Calculated properties

A calcium-on-lanthanum substitution in rhombohedral lanthanum aluminate (site fraction 1/8) was studied in r2SCAN+D3(BJ), where its theoretical widest gap near the Fermi level equals 4.432 eV and its theoretical gap between filled and empty levels equals 0.000 eV. Experimentally, undoped LaAlO3 (R-3c) has a band gap of 5.6 eV (single crystal, optical measurement).
Within HSE06, a neutral magnesium-site vacancy in MgPb2Se3 (P-3m1) (48-atom simulation cell) is found to have a theoretical widest gap near the Fermi level of 0.551 eV and a theoretical gap between filled and empty levels of 0.000 eV.
Within LAK, Ir substituting for Si in ilmenite-type ZnSiO3 (R-3) (1 in 8) is found to have a theoretical widest gap near the Fermi level of 2.827 eV and a theoretical gap between filled and empty levels of 0.000 eV.
AgZnGaSe3 (Cm) was studied in r2SCANh, where its theoretical widest gap near the Fermi level equals 1.155 eV and its theoretical gap between filled and empty levels equals 1.155 eV.
Within MS-B86bl, Sn substituting for In (site 2 of 2) in In3AlN4 (Pmm2) (1 in 12) is found to have a theoretical widest gap near the Fermi level of 0.280 eV and a theoretical gap between filled and empty levels of 0.000 eV.
Within HSE06, a neutral zinc-site vacancy (site 8 of 8) in ordered ZnS0.125Se0.875 (R3m) (48-atom simulation cell) (remark: doubtful: the moment doesn't fit the electron count, so bands are partly filled on this k-mesh) is found to have a theoretical widest gap near the Fermi level of 1.923 eV, a theoretical gap between filled and empty levels of 0.000 eV, a net spin moment of the cell of 1 μB and a largest spin moment on one atom of 0.270 μB.
Within DD-r2SCANH, y-yttrium disilicate is found to have a theoretical widest gap near the Fermi level of 8.861 eV and a theoretical gap between filled and empty levels of 8.861 eV.
Within r2SCAN+rVV10, a boron-on-silicon substitution in langasite-type Sr3Fe3Si2NbO14 (site fraction 1/6) (remark: not the ground state) is found to have a theoretical widest gap near the Fermi level of 1.612 eV and a theoretical gap between filled and empty levels of 0.000 eV.
A tantalum-on-tellurium substitution in paratellurite (tellurium dioxide) (site fraction 1/8) was studied in HSE06 (remark: doubtful: a missing or small moment may come from starting with too little spin, or none), where its theoretical widest gap near the Fermi level equals 2.863 eV and its theoretical gap between filled and empty levels equals 0.000 eV. Experiment gives undoped TeO2 (P41212) an optical gap of 3.5 eV.
A titanium-on-copper substitution in 3R β-CuCNS (site fraction 1/16) was studied in PBEsol, where its theoretical widest gap near the Fermi level equals 0.948 eV and its theoretical gap between filled and empty levels equals 0.394 eV. Experimentally, CuCNS (β, R3m) has an optical gap of 3.6 eV (p-type, absorption edge at 345 nm, diffuse reflectance).
SrBe2P2 (I4/mmm) was studied in HSE06, where its theoretical widest gap near the Fermi level equals 1.322 eV and its theoretical gap between filled and empty levels equals 1.322 eV.
Within QSGW, HfVF6 (Fm-3m) (remark: doubtful) is found to have a theoretical widest gap near the Fermi level of 7.034 eV.
ordered In0.8Ga0.2As (I-4m2) was studied in HSE03, where its theoretical widest gap near the Fermi level equals 0.302 eV and its theoretical gap between filled and empty levels equals 0.302 eV. Experiment gives In0.8Ga0.2As (alloy, zinc blende, F-43m) a band gap of 0.55 eV (film, 77 K, photoluminescence).
pyroxene-type BiGaO3 was studied in HSE06, where its theoretical widest gap near the Fermi level equals 3.109 eV and its theoretical gap between filled and empty levels equals 3.109 eV.
Within HSE06, a cobalt-on-bismuth substitution in tetragonal scheelite bismuth vanadate (site fraction 1/4) is found to have a theoretical widest gap near the Fermi level of 1.859 eV, a theoretical gap between filled and empty levels of 1.859 eV, a net spin moment of the cell of 4 μB and a largest spin moment on one atom of 3.078 μB.
A neutral Y interstitial in RbYIn2Cl6 (R3) (30-atom cell) was studied in DD-RSH-CAM, where its theoretical widest gap near the Fermi level equals 2.115 eV, its theoretical gap between filled and empty levels equals 1.950 eV, its net spin moment of the cell equals 1 μB and its largest spin moment on one atom equals 0.260 μB.
Within GW (G0W0@PBEsol), Sr2PbSnO6 (P21/c) is found to have a theoretical widest gap near the Fermi level of 2.063 eV and a theoretical gap between filled and empty levels of 2.063 eV.
Pb4S3Se (P2/m) was studied in rev-vdW-DF2, where its theoretical widest gap near the Fermi level equals 0.283 eV and its theoretical gap between filled and empty levels equals 0.283 eV.
Within LC-ωPBE, a chromium-on-indium substitution in chalcopyrite silver indium selenide (site fraction 1/8) (remark: doubtful) is found to have a theoretical widest gap near the Fermi level of 1.841 eV and a theoretical gap between filled and empty levels of 0.000 eV. Experimentally, undoped AgInSe2 (chalcopyrite, I-42d) has a band gap of 1.23 eV.
HfTi2GeO8 (Pmm2) was studied in HSE06, where its theoretical widest gap near the Fermi level equals 3.503 eV and its theoretical gap between filled and empty levels equals 3.503 eV.
Within B1WC, FrPbF3 (R3c) is found to have a theoretical widest gap near the Fermi level of 4.265 eV and a theoretical gap between filled and empty levels of 4.265 eV.
Within PBEsol, GaAl6BN8 (F-43m) is found to have a theoretical widest gap near the Fermi level of 3.094 eV and a theoretical gap between filled and empty levels of 3.094 eV.
Within HSE06, a tin-on-aluminum substitution in AgAlSiS4 (I-4) (site fraction 1/5) (remark: doubtful) is found to have a theoretical widest gap near the Fermi level of 1.371 eV.
Within RS-DDH, a selenium-on-oxygen substitution (site 4 of 4) in La2ZnO4 (P-1) (site fraction 1/16) is found to have a theoretical widest gap near the Fermi level of 4.790 eV and a theoretical gap between filled and empty levels of 4.790 eV.
Within HSE06, a neutral cadmium-site vacancy (site 2 of 3) in ordered Cd0.75Hg0.25Te (P3m1) (32-atom simulation cell) is found to have a theoretical widest gap near the Fermi level of 0.961 eV and a theoretical gap between filled and empty levels of 0.000 eV. Experimentally, Cd0.75Hg0.25Te (alloy, F-43m) has an optical gap of 1.03 eV (film, electrodeposited, annealed at 300 C, optical absorption).
A bismuth-on-magnesium substitution in MgLaNO (Pca21) (site fraction 1/8) was studied in LDA, where its theoretical widest gap near the Fermi level equals 1.200 eV and its theoretical gap between filled and empty levels equals 0.000 eV.
Within GW (G0W0@r2SCAN), ordered Cd0.875Hg0.125S0.875Se0.125 (Cm) is found to have a theoretical widest gap near the Fermi level of 1.510 eV and a theoretical gap between filled and empty levels of 1.510 eV.
Within HSE06, a cadmium-on-zinc substitution (site 2 of 2) in ordered Hg0.25Zn0.75Se (Pmn21) (doped with 4.17% cadmium) is found to have a theoretical widest gap near the Fermi level of 1.585 eV and a theoretical gap between filled and empty levels of 1.585 eV.
Within HSE06, a cadmium-on-lead substitution (site 2 of 2) in red lead (Pbam) (site fraction 1/12) is found to have a theoretical widest gap near the Fermi level of 2.098 eV and a theoretical gap between filled and empty levels of 2.098 eV. When undoped Pb3O4 (red lead, P42/mbc) is measured, the band gap is 2.25 eV.
Within HISS, melilite-type Ba2FeGe2O7 (remark: doubtful) is found to have a theoretical widest gap near the Fermi level of 3.581 eV.
A neutral Au-on-As antisite in Cs3K2AuAs2 (R-3m) (32-atom cell) was studied in N12, where its theoretical widest gap near the Fermi level equals 0.453 eV and its theoretical gap between filled and empty levels equals 0.201 eV.
An atomically thin sheet of CuV2F12 was studied in HSE06, where its theoretical widest gap near the Fermi level equals 4.170 eV, its theoretical gap between filled and empty levels equals 4.170 eV and its largest spin moment on one atom equals 0.853 μB.